{"formula": "C9H10Cl2CuN2", "sg": "P-1", "xc": "r2SCAN+rVV10", "net magnetic moment [μB per atom]": 0.0}
{"formula": "ErPS4", "sg": "I4_1/acd", "xc": "r2SCAN", "volume [Å³ per atom]": 22, "observed": "volume = 22.22 Å³/atom (diffraction)"}
{"formula": "Sn3Ga3La2", "sg": "Pmmm", "xc": "r2SCAN", "electrons per atom (filled shells, La 5d)": 2.4, "band centre from the Fermi level (filled shells, La 5d) [eV]": -2.56, "electrons per atom (filled shells, La 4f)": 0.2, "band centre from the Fermi level (filled shells, La 4f) [eV]": -1.29, "electrons per atom (filled shells, Ga 4s)": 1.3, "band centre from the Fermi level (filled shells, Ga 4s) [eV]": -5.44}
{"formula": "GaZn11Y", "sg": "C2/m", "xc": "r2SCAN", "colour CIELAB (L*)": 87, "colour CIELAB (a*)": -2, "colour CIELAB (b*)": -2, "colour CIELAB (C*)": 2}
{"formula": "C12H12NO2P", "sg": "P2_1", "xc": "r2SCAN+rVV10", "mean Bader charge (C) [e]": -0.15, "mean Bader charge (H) [e]": 0.15, "mean Bader charge (P) [e]": 3.37, "mean Bader charge (O) [e]": -1.16, "mean Bader charge (N) [e]": -1.04}
{"formula": "MoTe2", "sg": "P21/m", "xc": "r2SCAN+rVV10", "plasma frequency [eV]": 1.00, "rms Fermi velocity [×10⁵ m/s]": 2.12, "resistivity times mean free path [×10⁻¹⁶ Ω m²]": 115, "lowest plasma frequency [eV]": 0.78, "highest plasma frequency [eV]": 1.15, "resistivity times mean free path along best axis [×10⁻¹⁶ Ω m²]": 97.0}
{"formula": "RhMg2P", "sg": "Amm2", "xc": "r2SCAN", "theoretical band gap [eV]": 0.0}
{"formula": "Sr2Au3ZnIn4", "sg": "P-4m2", "xc": "r2SCAN", "states at the Fermi level per eV per atom of its element (Sr 4d)": 0.51, "states at the Fermi level per eV per atom of its element (Au 5d)": 0.092, "states at the Fermi level per eV per atom of its element (Zn 3d)": 0.011, "states at the Fermi level per eV per atom of its element (In 5s)": 0.055, "states at the Fermi level per eV per atom of its element (In 5p)": 0.59}
{"formula": "Sc3AuN2", "sg": "P6_3/mmc", "xc": "r2SCAN", "plasma frequency [eV]": 3.23, "rms Fermi velocity [×10⁵ m/s]": 3.72, "resistivity times mean free path [×10⁻¹⁶ Ω m²]": 19.7, "lowest plasma frequency [eV]": 2.31, "highest plasma frequency [eV]": 3.60, "resistivity times mean free path along best axis [×10⁻¹⁶ Ω m²]": 17.1}
{"formula": "Ag5SrSe4", "sg": "Immm", "xc": "r2SCAN", "electrons per atom (filled shells, Ag 4d)": 9.8, "band centre from the Fermi level (filled shells, Ag 4d) [eV]": -3.73, "electrons per atom (filled shells, Se 4p)": 5.0, "band centre from the Fermi level (filled shells, Se 4p) [eV]": -2.73}
{"formula": "InBa3Te2O9", "sg": "P-3m1", "xc": "r2SCAN", "shear modulus [GPa]": 69.8, "Young's modulus [GPa]": 179, "Poisson ratio": 0.28, "density [g/cm³]": 6.72, "hydrostatic bulk modulus [GPa]": 135, "universal anisotropy index": 0.01}
{"formula": "Rb2ScI6O18", "sg": "R-3", "xc": "r2SCAN", "nearest neighbours (I–O) [Å]": 1.80, "nearest neighbours (Sc–O) [Å]": 2.08, "nearest neighbours (Rb–O) [Å]": 2.99}
{"formula": "FeCrB", "sg": "Ima2", "xc": "r2SCAN", "unscreened plasma energy of free electrons [eV]": 2.22, "least unscreened plasma energy over polarisations [eV]": 1.92, "lowest plasmon [eV]": 23.11, "sunlight absorbed by an opaque piece [%]": 41, "daylight through a 10 nm film [%]": 17, "width of hyperbolic range [eV]": 0.00}
{"formula": "Zn4Mg", "sg": "Cmcm", "xc": "r2SCAN", "resistivity times mean free path along worst axis [×10⁻¹⁶ Ω m²]": 17.4}
{"formula": "AcTl2CsBr6", "sg": "R3", "xc": "r2SCAN", "r2SCAN gap without the coupling [eV]": 4.20}
{"formula": "NH4NaNi3(P2O7)2·2H2O", "sg": "C2/c", "xc": "r2SCAN+U", "mean Bader basin volume (Na) [Å³]": 8.9, "mean Bader basin volume (Ni) [Å³]": 8.9, "mean Bader basin volume (P) [Å³]": 2.8, "mean Bader basin volume (O) [Å³]": 15.3, "mean Bader basin volume (N) [Å³]": 17.5, "mean Bader basin volume (H) [Å³]": 2.3}